Compound & Space group & System & Functional & Result & experiment \\
\hline
CaAg2P2 & I4/mmm & - & PBE & heat of formation -0.40 eV atom⁻¹ & - \\
LaRuSi3 & I4mm & (100) surface, 8.5 Å film & PBE & surface energy σ 1.25 J m-2 & - \\
MgV2O6 & C2/m & (110) surface, 9.8 Å film & LDA+U & electron affinity 4.93 eV & - \\
Co4 Cu5 Si3 & P$\bar{4}$3m & - & r2SCAN & calculated VBM–CBM gap 0.00 eV & - \\
ordered Si$_{0.5}$Sn$_{0.5}$ & P3m1 & (11$\bar{2}$0)-oriented surface, 4.3 Å film, hydrogen-capped & PBE & surface energy γ relative to the bulk crystal and gas-phase H$_2$ 0.148 J m-2 & - \\
P2 W1 & Cmc2$_1$ & (010)-oriented surface, 22.3 Å film & AM05 & calculated VBM–CBM gap 0.00 eV & bulk P2 W1 (Cmc21): band gap = 0 eV (a metal, no gap) \\
ordered InAs$_{0.4}$Sb$_{0.6}$ & R3m & - & PBEsol & heat of formation -0.10 eV atom⁻¹ & - \\
1T-CrTe$_2$ & P$\bar{3}$m1 & - & HSE06 & largest local magnetic moment (spin contribution) 3.266 μ_B & - \\
ordered Ta$_{0.5}$Nb$_{0.5}$Co$_2$ & F$\bar{4}$3m & - & PBEsol & lattice constant a 6.653 angstrom & - \\
HfZrS2Se2 & Cm & - & PBE+D3(BJ) & heat of formation -1.51 eV atom⁻¹ & - \\
ordered In$_{0.5}$Ga$_{0.5}$S & R3m & - & PBE+D3(BJ) & lattice constant a 3.742 angstrom; c 23.46 angstrom; D$_{calc}$ 4.355 g/cm3; nearest-neighbor distance averaged over all atoms 2.446 angstrom; mean nearest-neighbour (NN) distance of sulfur for a coordination number of 3 2.446 angstrom & - \\
Al1 Cu1 Hf2 O6 & R3 & - & PBE & C$_{44}$ 56.58 GPa; highest phonon frequency at q = 0 for the cell used in the calculation 683.2 1/cm; ν$_H$ 0.335; polycrystalline longitudinal elastic wave velocity v$_l$ 5.622 km s⁻¹; isotropic aggregate V$_S$ 2.804 km s⁻¹; elastic Debye temperature θ$_D$ 417.5 K & - \\